Calculated properties

Formula  Symmetry  Case  Functional  Remark  Result  measured
tetragonal MnTe  P4/nmm  on the lattice of CoTe  rev-vdW-DF2  -  net spin moment 0.78 μB per atom  -
tetragonal Mg2Zn3S5  I-4m2  -  MS1  -  effective mass of electrons 0.23 mₑ  -
monoclinic C6N12O16  P21/c  -  PET-OMAD-S+D3(BJ) (machine-learned potential)  -  V/N 12.2 Å3/atom  volume = 12.14 Å³/atom (298 K, diffraction)
cubic ScAgIn2  Pm-3m  -  MACE-MPA-0 (machine-learned potential)  -  V/N 21.9 Å3/atom  -
orthorhombic TiAg5  Cmmm  on the lattice of MnAg5  r²SCAN  -  largest atomic spin magnetic moment 1.277 Bohr magnetons  -
tetragonal Be2SnPbAs4  I-4  -  r²SCAN  -  computed lowest direct band-gap energy E_dir 0.448 eV  -
TaPd7  C2/m  -  r2SCAN-L  -  average DOS within approximately ±0.2 eV of the Fermi level 0.614 states/eV per atom  -
monoclinic ZrSnS2Se2  Cm  -3% biaxial strain in the (010) plane  PBEsol  -  V/N 23.6 Å3/atom  -
tetragonal Ti2Co3Ni2Al3  P4mm  at 8 GPa  WC  -  average DOS within approximately ±0.2 eV of the Fermi level 0.750 states/eV per atom; largest atomic spin magnetic moment 0.001 Bohr magnetons  -
MnP-type PdGe  Pnma  -  PBEsol  -  ΔEf -0.51 eV atom⁻¹  -
tetragonal HfVO4  I41md  +0.5% uniaxial strain along [100]  PBEsol  -  net spin moment 0.17 μB per atom  -
trigonal C6H16ClN  P31c  at 0.5 GPa  r2SCAN+D3(BJ)  -  lattice parameter a 8.070 Å; cell length c 6.828 Å; crystallographic density Dx 1.187 g/cc; nearest-neighbor distance averaged over all atoms 1.125 Å; d_min(Cl–first shell) 2.011 Å; longest Cl bond length in the first coordination shell 2.011 Å  C6H16ClN (P31c) at ambient pressure: a = 8.254, c = 6.996 Å (120 K, diffraction)
Nb3Co8Pt  P3m1  at 9 GPa  PET-OMat-S (machine-learned potential)  -  V/N 12.1 Å3/atom  -
MnWCo3  Cc  -  HSE06  -  net spin moment 1.43 μB per atom  -
trigonal Cs2PtC6N6  P-31m  -  PBEsol  -  V/N 25.7 Å3/atom  -
tetragonal RuAl2  I4/mmm  -1.5% biaxial strain in the (100) plane  AM05  -  V/N 13.4 Å3/atom  -
monoclinic Lu2Si2O7  C2/m  +3.38% shear strain between [001] and [010]  r2SCAN+rVV10+SOC  -  effective mass of electrons 0.48 mₑ  -
HfCrPd6  P4/mmm  -  MACE-MPA-0 (machine-learned potential)  -  elastic stiffness constant C44 96.06 GPa; isotropic Poisson ratio (VRH) 0.293; speed of sound (longitudinal, polycrystalline) 4.807 km/s; transverse acoustic velocity vT in polycrystalline form 2.600 km/s; elastic Debye temperature θD 344.3 K  -
tetragonal YRh2GaGe  P4/nmm  on the lattice of YRh2GaSi  PBEsol  -  nearest-neighbor distance averaged over all atoms 2.536 Å; average nearest-neighbor distance at the 5-coordinate Ge site 2.408 Å  -
Ca3In2O6  I4/mmm  -  vdW-DF3-opt1  -  V/N 14.3 Å3/atom  -
trigonal Sn3HfS3Se5  P3m1  -  MACE-MPA-0 (machine-learned potential)  doubtful: it includes the strain energy of another functional's geometry  ΔEf -0.62 eV atom⁻¹  -
Au2InPd7Sn2  Cm  at 5 GPa  r²SCAN  -  average DOS within approximately ±0.4 eV of the Fermi level 0.382 states/eV per atom  -
tetragonal Ti5In4Ga  P4/mmm  -1.5% uniaxial strain along [110]  LDA  -  average DOS within approximately ±0.2 eV of the Fermi level 0.862 states/eV per atom  -
monoclinic Li2BaGeSTeSe2  Cm  -  HSE06  -  ΔEf -1.24 eV atom⁻¹  -
LaGa2  P6/mmm  +2% uniaxial strain along [1-100]  HSE06  -  computed band gap 0.00 eV  unstrained LaGa2 (P6/mmm): band gap = 0 eV (a metal, no gap)
trigonal Pb4Mg2Se5Te  P-3m1  -  LDA  -  V/N 25.7 Å3/atom  -
monoclinic K2TlInSb2  Cm  on the lattice of K2AlInSb2  HSE06  -  computed lowest direct band-gap energy E_dir 0.819 eV; Hill-averaged shear modulus GH 5.74 GPa; isotropic Young's modulus in the Voigt–Reuss–Hill (VRH) scheme 16.10 GPa; isotropic Poisson ratio (VRH) 0.402; speed of sound (longitudinal, polycrystalline) 2.620 km/s; transverse acoustic velocity vT in polycrystalline form 1.061 km/s  -
PdSe  R-3m  -  PET-OMat-S (machine-learned potential)  doubtful: it includes the strain energy of another functional's geometry  ΔEf -0.21 eV atom⁻¹  -
Cd3MgS2Se2  Cmmm  +1% uniaxial strain along [010], other dimensions held  PBEsol  -  total energy per atom referenced to zero strain 0.665 meV/atom; axial stress under uniaxial loading (tensile positive) 1.257 GPa  -
BaGaBO4  Pnma  -  MACE-MPA-0 (machine-learned potential)  -  ΔEf -2.55 eV atom⁻¹  -
Mo2Pt2S5Te3  P3m1  -  mBEEF  doubtful: it includes the strain energy of another functional's geometry  ΔEf -0.13 eV atom⁻¹  -
monoclinic C20H18  C2  -  HLE16  -  direction-averaged hole mass mh (harmonic mean) 5.087 mₑ  -